Computed values

formula  space group  case  functional  result  experimental value
C4H6I2N2Zn  Cmcm  under 2 GPa pressure  r2SCAN+D3(BJ)  average volume per atom 14.6 Å³/atom  C4H6I2N2Zn (Cmcm) at ambient pressure: volume = 17.37 Å³/atom (220 K, diffraction)
Sc4PtNi2Sn  R-3m  -  HSEsol  calculated VBM–CBM gap 0.00 eV  -